Benchmark for TaPt3 (P21/m)

Volume. Calculations give 15.39 Å³/atom with r²SCAN+D3, 15.49 Å³/atom with PBE0, 15.5 Å³/atom with r²SCAN+D4, 15.93 Å³/atom with r²SCAN-L, 15.48 Å³/atom with r²SCANh, 15.92 Å³/atom with PBE, 15.32 Å³/atom with r²SCAN0, 15.59 Å³/atom with r2SCAN, 15.09 Å³/atom with LDA, 15.37 Å³/atom with PBEsol, 16.17 Å³/atom with RPBE, 15.23 Å³/atom with revPBE+D3, 15.43 Å³/atom with HSE06 and 16.09 Å³/atom with revPBE. In the lab it is 15.35 Å³/atom (diffraction).